Crystal & Space group & Case & measured & Method & Remark & Result \\
\hline
monoclinic SnSrN₂O₈ & C2/m, monoclinic & - & - & r2SCAN-L & doubtful & harmonic average of the effective mass of holes over crystal directions 2.238 m_e \\
monoclinic platinum vanadium molybdenum sulfide PtVMoS₆ & Cm, monoclinic & - & - & OFR2 & - & calculated VBM–CBM gap 0.00 eV \\
cubic WMnFeGa intermetallic & F4̄3m, cubic & - & - & GGA-PBEsol & - & ΔEf -0.16 eV/atom \\
monoclinic C₇H₆N₂ & P2₁, monoclinic & at p = 2 GPa & C7H6N2 (P21) at ambient pressure: volume 9.55 Å³/atom (110 K, diffraction) & r2SCAN+D3(BJ) & - & volume 8.3 Å³ per atom \\